DFT-PBE run on orthorhombic hafnium titanium silicide (HfTiSi4) (Amm2, No. 38), +3% biaxial strain in the (001) plane, other dimensions held finished: density of states within about 0.2 eV of the Fermi level = 0.289 states/eV per atom, energy relative to the unstrained cell = 28.20 meV/atom, mean in-plane stress, positive in tension = 9.216 GPa
optB88-vdW run on NbAs (I41md) finished: shear modulus (Hill average) = 80.04 GPa, Young's modulus (Hill average) = 205.0 GPa, elastic constant C11 = 258.8 GPa, elastic constant C12 = 130.1 GPa, elastic constant C13 = 106.9 GPa, elastic constant C33 = 209.7 GPa
DFT-PBE run on α-sodium disulfide, +2.4% biaxial strain in the (0001) plane finished: lattice constant a = 7.855 Å, lattice constant c = 5.345 Å, density = 1.920 g/cm³, mean distance to the nearest neighbour = 2.550 Å, shortest distance from Na to its first shell of neighbours = 2.912 Å, longest distance from Na to its first shell of neighbours = 2.999 Å [experimental value: unstrained NaS (α, Na2O2 type, P-62m): density = 2.01 g/cm³; unstrained NaS (P-62m): a = 7.629, c = 5.394 Å (X-ray rotation and powder photographs)]
PET-OMAD-S (machine-learned potential) run on SrLaCuO4 (Cmmm), -2.4% biaxial strain in the (001) plane finished: energy relative to the unstrained cell = 9.951 meV/atom, mean in-plane stress, positive in tension = -5.140 GPa
DFT-PBE run on CePbGa2O6 (R32), -0.75% uniaxial strain along [0001] finished: volume = 12 Å³ per atom
DFT-PBE run on perovskite lanthanum indate finished: calculated smallest direct gap = 2.719 eV
DFT-PBEsol run on MgSO4 (Cmcm), +1.6% uniaxial strain along [010] finished: energy relative to the unstrained cell = 0.796 meV/atom, uniaxial stress, positive in tension = 1.858 GPa
DFT (LDA) run on TiPt2S3Se3 (P3m1) finished: calculated band gap = 0.0 eV